First-principles data

| Formula | Symmetry | Method | Atomic volume [A^3/atom] | experimental value |
|---|---|---|---|---|
| Co2H | P-3m1 | r²SCAN | 7.7 | - |
| Li3CuO2 | P42/mcm | r2SCANh | 9.1 | - |
| TmCd2 | #191 | r²SCAN | 23.4 | TmCd2 (P-3m1): volume = 23.46 Å³/atom (diffraction) |
| LiRuIn2 | Fm-3m | GGA-PBE | 17.3 | volume = 16.69 Å³/atom (diffraction) |
| AlVO4 | Pnnm | r²SCAN | 18.0 | - |
| Na2SiH6 | #164 | r²SCAN | 9.4 | - |
| Hg2O (dimercury oxide) | #15 | r2SCAN+rVV10 | 19.3 | - |
| SrB2P2O9 | C2 | r²SCAN | 11.6 | - |
| LuO(SH) | P4/nmm | r2SCAN+rVV10 | 14.7 | - |
| Au4Sn5 | P63/mmc | r²SCAN | 23.8 | - |
| Cs2AgI3 | Pnma | HSEsol | 45.2 | volume = 45.63 Å³/atom (diffraction) |
| LiSbO3 (lithium metaantimonate) | #12 | r2SCAN+U | 11.6 | LiSbO3 (Pnna): volume = 10.78 Å³/atom (diffraction) |